formula & space group & system & lab value & method & remark & result \\
\hline
Rb$_2$CuCrCl$_6$ & P$\bar{3}$m1 & magnetic configuration: parallel & - & DFT-PBEsol & - & calculated band gap 0.6 eV \\
Pb$_6$Ge$_3$Si$_5$ & R3m & - & - & DFT-PBEsol & - & volume 29 Å³/atom \\
CaTlO6I & P312 & - & - & PBEsol+D3(BJ) & doubtful: it includes the strain energy of another functional's geometry & energy of formation -1.1 eV/atom \\
Hf$_2$TiSiO$_8$ & P2/m & external pressure of 3 GPa & - & DFT-PBEsol & - & volume 11 Å³/atom \\
CoAlCl$_6$ & C2/c & - & - & DFT-HSE06 & doubtful: it includes the strain energy of another functional's geometry & energy relative to the C2 order 2.574 meV/atom \\
InSeI & P3m1 & - & - & HSEsol & - & calculated band gap 2.2 eV \\
W2CoPtSi2 & R-3m & - & - & r2SCAN+rVV10 & - & volume 16 Å³/atom \\
CdCoSe$_2$ & P$\bar{4}$m2 & - & - & DFT-HSE06 & not the ground state & calculated band gap 1.5 eV \\
CsMg$_3$CdP$_3$ & Pmm2 & - & - & DFT-r2SCAN & - & bulk modulus 33 GPa \\
Li$_6$PO$_5$I & F$\bar{4}$3m & +3% (001) biaxial strain, out-of-plane dimension fixed & - & DFT-HSE06 & - & mean distance to the nearest neighbour 1.891 Å; shortest distance from I to its first shell of neighbours 3.020 Å; longest distance from I to its first shell of neighbours 3.062 Å \\
CdZnTiSe$_4$ & I$\bar{4}$ & - & - & TPSS & - & hole mass (harmonic mean over directions) 1.890 m_e \\
Fe$_2$Pd$_3$Ni$_3$ & Pm & - & - & EAM (force field) & - & shear modulus (Hill average) 41.85 GPa; Young's modulus (Hill average) 114.9 GPa; Poisson's ratio (Hill average) 0.373; longitudinal speed of sound in a polycrystal 4.572 km/s; transverse speed of sound in a polycrystal 2.057 km/s; elastic Debye temperature 295.8 K \\
PbZnBiH & P3m1 & - & - & PET-OMat-S (machine-learned potential) & - & lowest optical phonon at the zone centre (negative if imaginary) -119.4 cm⁻¹ \\
YKCs2Br6 & P4/mmm & P4/mmm order with 67% unlike pairs & - & PBE0 & - & calculated band gap 5.5 eV \\
Fe$_3$Co$_3$Ni$_2$ & Fmmm & lattice parameters set to Fe$_3$Co$_3$Pd$_2$ values & - & DFT-PBEsol & - & mean distance to the nearest neighbour 2.560 Å; mean distance from the Ni site to its 12 nearest neighbours 2.566 Å \\
Ni2GeO4 & Fd-3m & -1.5% uniaxial strain along [110] & - & PBEsol+DMFT & - & calculated band gap 3.9 eV \\
chloranil (C$_6$Cl$_4$O$_2$) & - & +0.75% biaxial strain parallel to (001) & C6Cl4O2 (P21/c): a = 8.575, b = 5.69, c = 8.7 Å (single crystal, 100 K, single-crystal X-ray diffraction, on the paper's own axes) & HSE06+D3 & - & lattice constant a 8.761 Å; lattice constant b 5.882 Å; lattice constant c 8.680 Å; density 1.901 g/cm³; mean distance to the nearest neighbour 1.413 Å; shortest distance from O to its first shell of neighbours 1.212 Å \\
FrKMnF$_5$ & Pmmm & - & - & DFT-PBEsol & - & volume 20 Å³/atom \\
Pb$_5$S$_2$SeTe$_2$ & I4mm & +1.6% biaxial strain parallel to (110) & - & LAK & - & mean electron mass 1.26 m_e \\
Co$_3$CuAl$_2$ & P3m1 & - & - & DFT-r2SCAN & doubtful & volume 12 Å³/atom \\
WIr$_8$ & I4/mmm & - & - & DFT-HSE06 & - & energy of formation -0.2 eV/atom \\
Ag$_2$CoSnS$_4$ & I$\bar{4}$ & +0.5% biaxial strain parallel to (001) & - & r2SCAN+rVV10 & - & net moment 0.0 μB/atom \\
ScAuSe$_2$ & R$\bar{3}$m & - & - & DFT-HSE06 & - & calculated smallest direct gap 1.965 eV \\
IrCuAl$_2$ & Cmme & - & - & DFT-r2SCAN & - & density of states within about 0.2 eV of the Fermi level 0.075 states/eV per atom \\